DFT results

Calculations on AlBP2 (Pmn21) (+2.4% [001] uniaxial strain, lateral dimensions fixed) with M11 yield a computed energy gap of 5.5 eV.
With PBEsol, we obtain for NaBeP (P-6m2) a ΔEf of -0.4 eV per atom.
With PBEsol, we obtain for Al6WO12 (R-3) (at 4 GPa) a V/N of 9 A^3/atom.
Calculations on In3B3AlAs7 (R3m) with BEEF-vdW yield a computed energy gap of 0.0 eV.
Calculations on V2Pd (P4/nmm) with SCAN+rVV10 yield a D(E) averaged from about 0.2 eV below to about 0.2 eV above EF of 0.887 states/eV per atom.
With DD-PBE0+SOC, we obtain for Ga4CO4 (I-4) a computed energy gap of 4.2 eV.
Calculations on α-Sn (Fd-3m) (+3% biaxial strain in the (001) plane) with r2SCAN+D3(BJ) yield a V/N of 36 A^3/atom. As measured, unstrained Sn (Fd-3m) has a volume of 34.19 Å³/atom (diffraction).
Calculations on BaSrSi4 (Immm) with HISS yield a D(E) averaged from about 0.2 eV below to about 0.2 eV above EF of 0.419 states/eV per atom.
Calculations on Zr2CP (P4/mmm) with r2SCAN yield a vL (polycrystal) of 7.535 km s⁻¹, a transverse sound velocity vt of the polycrystalline aggregate of 4.522 km s⁻¹ and a ΘD (elastic) of 592.4 K.
With PET-MAD-S 1.6 (machine-learned potential), we obtain for LaSr2Ca3 (P4/mmm) a Voigt–Reuss–Hill shear modulus of 6.82 GPa, an E_Hill of 17.63 GPa, a C11 of 28.99 GPa, a C12 of 1.51 GPa, a C13 of 13.71 GPa and a C33 of 14.01 GPa.
Calculations on Zn2SnTe2Se2 (P2) with HISS+SOC yield a computed energy gap of 0.8 eV.
Calculations on SrCa3Mg2Se6 (C2) with r2SCAN yield a V/N of 25 A^3/atom.